{"compound": "NbMnF6", "space_group": "Fm-3m", "expt.": "NbMnF6 (R-3): volume 15.07 Å³/atom (4 K, diffraction)", "method": "GGA-PBE", "volume [Å3/atom]": 17.4}
{"compound": "Cs3AsO4", "space_group": "I-43m", "expt.": "Cs3AsO4 (phase not stated): formation enthalpy -2.1616 eV/atom (298.15 K)", "method": "r²SCAN", "ΔHf [eV atom⁻¹]": -1.73}
{"compound": "MgLaBaSbO6", "space_group": "P21/m", "method": "r²SCAN", "volume [Å3/atom]": 13.1}
{"compound": "LiNa2As", "space_group": "P63/mmc", "method": "r²SCAN", "calculated band gap [eV]": 1.04}